DFT results

Crystal & Space group & Case & Theory & Computed E$_g$ [eV] & lab value \\
\hline
KGaGeS4 & I-4 & - & LDA & 2.76 & - \\
RbNa2BN2 & I4/mmm & on the lattice of KNa2BN2 & HSE06 & 3.49 & - \\
NbRuCo$_2$ & #123 & on the lattice of VRuCo2 & r2SCAN & 0.00 & - \\
MgHgTe$_2$ & #160 & - & MS0 & 0.32 & - \\
Ca6Se3TeS2 & C2/m & - & PBEsol & 1.75 & - \\
LiHg2BSe4 & I-4 & -3% biaxial strain in the (001) plane & PBE0 & 2.42 & - \\
KNbSe2 & P63/mmc & - & HSE06 & 1.21 & - \\
Mg$_3$S$_2$Se & #71 & - & r2SCAN+D3(BJ) & 2.94 & - \\
Be2Zn3Se3TeS & Cm & - & HSE06 & 2.98 & - \\
NaAsSe3 & C2/m & - & r2SCAN & 1.13 & - \\
Au2AgCuIn2 & P-4m2 & - & HSE06 & 0.00 & - \\
In$_2$AlAs$_2$Bi & #8 & on the lattice of In2AlAs2Sb & r2SCAN & 0.00 & - \\
β-selenium dioxide & - & - & r2SCAN+D3(BJ) & 4.16 & - \\
ScGaAlN$_3$ & #44 & at 7.5 GPa & r2SCAN & 2.10 & - \\
Na$_2$HgS$_2$ & #139 & - & DD-RSH-CAM & 3.66 & - \\
MgZn$_3$Se$_2$Te$_2$ & #156 & - & LDA & 0.63 & - \\
Cs$_2$SeCl$_4$Br$_2$ & #139 & -1.5% biaxial strain in the (001) plane & HSE06 & 2.88 & - \\
Li$_2$NaAuO & #123 & - & WC & 1.16 & - \\
CaCsSCl & #160 & - & optPBE-vdW & 3.08 & - \\
MgNi2Al & Fm-3m & - & OFR2 & 0.00 & - \\
ZrOsGe & #189 & - & HSE06 & 0.00 & - \\
scandium(III) selenide (Sc$_2$Se$_3$) & #62 & - & PBE0+SOC & 1.50 & Sc2Se3 (Fddd): band gap 2.13 eV \\
La$_6$LuScO$_2$ & #225 & +1% biaxial strain in the (001) plane & HISS+SOC & 0.00 & - \\
silver nickelate (AgNiO$_2$) & #12 & - & PBEsol & 0.00 & - \\
MgCu$_2$SiS$_4$ & #121 & - & r2SCAN & 2.12 & MgCu2SiS4 (Pmn21): band gap 3.2 eV (powder, UV/Vis/NIR diffuse reflectance) \\
MgVAsO$_2$F$_8$ & #8 & - & GW (G₀W₀@r2SCAN) & 6.43 & - \\
MgZn$_2$Hg$_3$Se$_4$Te$_2$ & #8 & - & sX-LDA & 0.91 & - \\
Lu$_2$NS & #160 & - & AM05 & 0.00 & - \\
Li$_2$HgBr$_4$ & #121 & at 1 GPa & PBEsol & 2.28 & - \\
VW & #227 & - & WC & 0.00 & - \\
Al$_2$AsSb & #115 & +2.4% biaxial strain in the (001) plane, other dimensions held & r2SCANh & 1.47 & - \\
BeMgCd$_2$Te$_4$ & #111 & +1.6% biaxial strain in the (001) plane, other dimensions held & HSE06 & 2.22 & - \\